According to DFT-HSE06, HfMgPtZn in #131 (+3.6% biaxial strain parallel to (001)) has a N(E) within ~0.2 eV of EF of 0.328 states/eV per atom and an average in-plane normal stress (+ tensile, − compressive) of 7.502 GPa.

According to DFT (LDA), Al3Co4Zn in #123 (keeping the Co4ZnGa3 lattice) has a N(E) within ~0.2 eV of EF of 0.340 states/eV per atom.

According to DFT-r2SCAN, Co4CrHf5 in #123 has a N(E) within ~0.2 eV of EF of 0.635 states/eV per atom, a spin polarization near EF of -5.28 % and a maximum local spin moment of 2.151 μB.

At the DFT (LDA) level, Ni4Pt in #87 (+2.4% biaxial strain parallel to (001)) shows a N(E) within ~0.2 eV of EF of 1.616 states/eV per atom, a spin polarization near EF of -71.75 % and a maximum local spin moment of 0.623 μB.

At the DFT-HSE06 level, Ag2BaGe3 in #191 (keeping the BaAg2Sn3 lattice) (remark: doubtful: the k-mesh, or the interpolation on it, may be too coarse) shows a N(E) within ~0.2 eV of EF of 0.348 states/eV per atom.

According to DFT-HSE06, Hf2Pt3Si4 in #164 has a N(E) within ~0.2 eV of EF of 0.256 states/eV per atom.

According to DFT-PBEsol, Ag5In4Ni in #12 (+1.2% biaxial strain parallel to (001)) has a N(E) within ~0.2 eV of EF of 0.445 states/eV per atom and an average in-plane normal stress (+ tensile, − compressive) of 1.200 GPa.

Experimentally, unstrained Fe0.5Co0.5 (alloy) has a magnetic anisotropy constant of -0.0068 MJ/m³ (293 K, K1). Experimentally, unstrained CoFe (Pm-3m) has an ordered moment of 2.9 μB (for Fe). According to rVV10, B2 CoFe in Pm-3m (-0.8% uniaxial strain along [001]) has a N(E) within ~0.2 eV of EF of 0.820 states/eV per atom, an average Fermi velocity of 3.665 10⁵ m/s, a spin polarization near EF of -61.10 %, a maximum local spin moment of 2.780 μB, a magnetocrystalline anisotropy energy (positive for an easy axis) of -0.013 meV atom⁻¹ and a K_MCA (> 0 for an easy axis) of -0.176 MJ/m³.

At the DFT-PBEsol level, AgHfZr in #123 shows a N(E) within ~0.2 eV of EF of 0.521 states/eV per atom, a Hill-averaged shear modulus GH of 48.84 GPa, an isotropic Young's modulus in the Voigt–Reuss–Hill (VRH) scheme of 128.9 GPa, an energy relative to the P4/nmm phase of -0.39 meV atom⁻¹, a ν_VRH of 0.319 and a vL (polycrystal) of 4.219 km/s.

According to vdW-DF2, CoTa7 in #139 has a N(E) within ~0.2 eV of EF of 0.902 states/eV per atom, a spin polarization near EF of -0.89 % and a maximum local spin moment of 0.718 μB.

At the DFT-r2SCAN level, Al2Ru3Si in #65 (+4.5% biaxial strain in (100), no Poisson relaxation) shows a N(E) within ~0.2 eV of EF of 0.619 states/eV per atom, an E_strained − E_unstrained of 81.23 meV atom⁻¹ and an average in-plane normal stress (+ tensile, − compressive) of 20.20 GPa.

According to HSE12s, Ag2In2MgSr in #164 (-0.5% biaxial strain parallel to (0001)) has a N(E) within ~0.2 eV of EF of 0.386 states/eV per atom and an average in-plane normal stress (+ tensile, − compressive) of -0.659 GPa.

At the optB88-vdW level, double perovskite CuO6Sr2W (-1.5% biaxial strain parallel to (100)) shows a N(E) within ~0.2 eV of EF of 0.312 states/eV per atom.

According to DFT-r2SCAN, AsCoRh2 in #139 has a N(E) within ~0.2 eV of EF of 0.369 states/eV per atom, an average Fermi velocity of 5.386 10⁵ m/s, a spin polarization near EF of 12.48 %, a maximum local spin moment of 1.947 μB and a μ_orb of the most magnetic element of 0.072 μB.

According to WC, Ca3HgZn3 in #44 has a N(E) within ~0.2 eV of EF of 0.713 states/eV per atom.

According to DFT-HSE06, BiHgSn in #107 has a N(E) within ~0.2 eV of EF of 0.401 states/eV per atom.

According to HISS, SrNi3B in Imma has a N(E) within ~0.2 eV of EF of 0.238 states/eV per atom.

At the r²SCAN+SOC level, Ge4Nb2TiZr3 in #38 (+6.75% [001]/[010] shear strain) shows a N(E) within ~0.2 eV of EF of 0.466 states/eV per atom.

At the N12 level, CGe6Si in #156 (-3.6% biaxial strain parallel to (0001)) shows a N(E) within ~0.2 eV of EF of 0.087 states/eV per atom, an E_strained − E_unstrained of 32.01 meV atom⁻¹ and an average in-plane normal stress (+ tensile, − compressive) of -7.535 GPa.

Measurements on CeScSi (P-1) find an ordered moment of 1.51 μB (for Ce, 1.5 K, neutron powder diffraction). According to DFT-PBEsol, CeScSi in #139 has a N(E) within ~0.2 eV of EF of 3.067 states/eV per atom, a spin polarization near EF of 49.20 % and a maximum local spin moment of 0.686 μB.

At the DFT-PBEsol level, LaMnAl in Imma shows a N(E) within ~0.2 eV of EF of 0.985 states/eV per atom and a maximum local spin moment of 3.106 μB.

According to DFT (LDA), GeSe2 in #166 (keeping the HfSe2 lattice) has a N(E) within ~0.2 eV of EF of 0.531 states/eV per atom and an average Fermi velocity of 2.780 10⁵ m/s.

According to DFT-r2SCAN, BiEuLi in #194 has a N(E) within ~0.2 eV of EF of 0.999 states/eV per atom, a spin polarization near EF of 99.99 % and a maximum local spin moment of 6.577 μB.

According to DFT-r2SCAN, CuInNi2 in #119 (keeping the PtNi2In lattice) has a N(E) within ~0.2 eV of EF of 0.612 states/eV per atom, an average Fermi velocity of 4.785 10⁵ m/s and a maximum local spin moment of 0.000 μB.

According to DFT-HSE06, Au3Co3Fe in #8 ([100] axis strained uniaxially by +1.5%) (remark: doubtful: the cells may be in different spin or electronic states, so their differences needn't come from the stated change) has a N(E) within ~0.2 eV of EF of 0.277 states/eV per atom, a spin polarization near EF of -25.75 % and a maximum local spin moment of 3.384 μB.

According to DFT-PBEsol, HfZrNbN2 in R3m has a N(E) within ~0.2 eV of EF of 0.358 states/eV per atom.

At the DFT-r2SCAN level, VIr4Ni3 in I4/mmm shows a N(E) within ~0.2 eV of EF of 1.036 states/eV per atom, a Hill-averaged shear modulus GH of 144.6 GPa, an isotropic Young's modulus in the Voigt–Reuss–Hill (VRH) scheme of 373.6 GPa, a single-crystal elastic constant C11 of 470.4 GPa, a single-crystal elastic constant C12 of 214.7 GPa and a single-crystal elastic constant C13 of 236.5 GPa.

Measurements on CoPt (P4/mmm) find an ordered moment of 1.7 μB (for Co, on a powder). According to DFT-PBEsol, L10 CoPt in P4/mmm (+3.38% shear strain between [100] and [001]) has a N(E) within ~0.2 eV of EF of 1.107 states/eV per atom, an average Fermi velocity of 3.823 10⁵ m/s, a spin polarization near EF of -61.71 %, a maximum local spin moment of 1.799 μB, an E_strained − E_unstrained of 6.956 meV atom⁻¹ and a σ_shear of 5.102 GPa.

According to SCAN, AgF6TlV in #216 has a N(E) within ~0.2 eV of EF of 0.918 states/eV per atom, a spin polarization near EF of 100 % and a maximum local spin moment of 1.013 μB.

According to DFT-HSE06, Ag2AlBaSe4 in #121 (keeping the BaAg2InSe4 lattice) has a N(E) within ~0.2 eV of EF of 0.345 states/eV per atom.

According to DFT-PBEsol, Al5TaW2 in #123 has a N(E) within ~0.2 eV of EF of 0.676 states/eV per atom.

At the DFT-PBEsol level, AgEuGa3 in #107 (remark: not the ground state) shows a N(E) within ~0.2 eV of EF of 1.354 states/eV per atom, a spin polarization near EF of 75.27 % and a maximum local spin moment of 6.511 μB.